DFT results

* ordered Ge<sub>0.875</sub>Si<sub>0.125</sub> (space group #12), -0.5% equibiaxial strain in (001): DFT (PBEsol) lattice parameter a 11.22 Å, b 7.955 Å, unit cell dimension c 8.024 Å, density 4.973 g/cm3, mean NN distance 2.419 Å, shortest bond length from Ge to its first coordination sphere 2.402 Å
* ordered ZrS<sub>1.5</sub>Se<sub>0.5</sub>, 2D slab: r2SCAN meta-GGA lattice parameter a 3.611 Å, b 6.248 Å, mean NN distance 2.565 Å, z<sub>max</sub> − z<sub>min</sub> of the atomic positions 3.237 Å, shortest bond length from Se to its first coordination sphere 2.670 Å, longest Se bond length in the first coordination shell 2.750 Å
* L10 PtZn (space group P4/mmm), at 6 GPa: DFT (PBE) lattice parameter a 2.850 Å, unit cell dimension c 3.489 Å, density 15.27 g/cm3, mean NN distance 2.665 Å, shortest bond length from Zn to its first coordination sphere 2.665 Å, longest Zn bond length in the first coordination shell 2.850 Å [experimental value: PtZn (P4/mmm) at ambient pressure: a = 2.864, c = 3.51 Å (diffraction)]
* AuIn (space group #123), initial structure: P4/mmm: DFT (PBE) lattice parameter a 3.783 Å, unit cell dimension c 2.978 Å, density 12.15 g/cm3, mean NN distance 2.978 Å, minimum distance from Au to any other atom 2.978 Å
* SrAl2TiO6 (space group P4/mmm): r2SCAN meta-GGA lattice parameter a 3.665 Å, unit cell dimension c 7.307 Å, density 4.830 g/cm3, mean NN distance 1.960 Å
* Hf<sub>3</sub>ZrCN<sub>3</sub> (space group #6), +2.4% [100] uniaxial strain: DFT (PBEsol) lattice parameter a 5.558 Å, b 3.143 Å, unit cell dimension c 5.434 Å, density 11.90 g/cm3, mean NN distance 2.269 Å, shortest bond length from C to its first coordination sphere 2.260 Å
* L11 CoPt, -1.5% [0001] uniaxial strain: DFT (PBEsol) lattice parameter a 2.673 Å, unit cell dimension c 12.55 Å, density 16.29 g/cm3, mean NN distance 2.599 Å, shortest bond length from Pt to its first coordination sphere 2.599 Å, longest Pt bond length in the first coordination shell 2.673 Å [experimental value: unstrained CoPt (P4/mmm): density 15.5 g/cm³]
* In6P4SbAs (space group Cm): DFT (PBEsol) lattice parameter a 7.368 Å, b 12.77 Å, unit cell dimension c 7.365 Å, density 5.134 g/cm3, mean NN distance 2.572 Å, conventional unit cell angle β 109.5 degrees
* AgCuPdSn (space group Pm), +2.4% biaxial strain in the (100) plane: r2SCAN meta-GGA lattice parameter a 4.879 Å, b 4.629 Å, unit cell dimension c 5.876 Å, density 9.924 g/cm3, mean NN distance 2.764 Å, shortest bond length from Cu to its first coordination sphere 2.740 Å
* CaPb<sub>2</sub> (space group #194), -1% equibiaxial strain in (0001): r2SCAN meta-GGA lattice parameter a 5.415 Å, unit cell dimension c 7.516 Å, density 7.910 g/cm3, mean NN distance 3.286 Å, shortest bond length from Ca to its first coordination sphere 3.522 Å, longest Ca bond length in the first coordination shell 3.785 Å
* Tm<sub>2</sub>Fe<sub>3</sub>Ge<sub>3</sub> (space group #38): DFT (PBE) lattice parameter a 5.173 Å, b 13.96 Å, unit cell dimension c 7.414 Å
* orthorhombic Ag1 Ce2 Co1 In1 (space group Pmc2$_1$, No. 26): DFT (PBE) lattice parameter a 3.755 Å, b 7.717 Å, unit cell dimension c 7.873 Å, density 8.178 g/cm3, mean NN distance 2.735 Å, shortest bond length from Co to its first coordination sphere 2.612 Å
* Ru7Co (space group Pmmm), +0.8% biaxial strain in the (001) plane: DFT (PBE) lattice parameter a 2.704 Å, b 3.798 Å, unit cell dimension c 10.61 Å, density 11.68 g/cm3, mean NN distance 2.610 Å, shortest bond length from Co to its first coordination sphere 2.589 Å
* PrPt<sub>4</sub>In (space group #216): DFT (PBEsol) lattice parameter a 7.572 Å, density 15.85 g/cm3, mean NN distance 2.824 Å, shortest bond length from Pr to its first coordination sphere 3.140 Å, longest Pr bond length in the first coordination shell 3.279 Å
* Zn2Al2O5 (space group P63/mmc), at 4 GPa: DFT (PBEsol) lattice parameter a 3.065 Å, unit cell dimension c 22.17 Å, density 4.875 g/cm3, mean NN distance 1.902 Å, shortest bond length from O to its first coordination sphere 1.769 Å, longest O bond length in the first coordination shell 1.990 Å
* Ga2NAs (space group Cm), +0.5% biaxial strain in the (001) plane: r2SCAN meta-GGA lattice parameter a 13.46 Å, b 3.608 Å, unit cell dimension c 8.550 Å, density 5.696 g/cm3, mean NN distance 2.124 Å, shortest bond length from Ga to its first coordination sphere 1.938 Å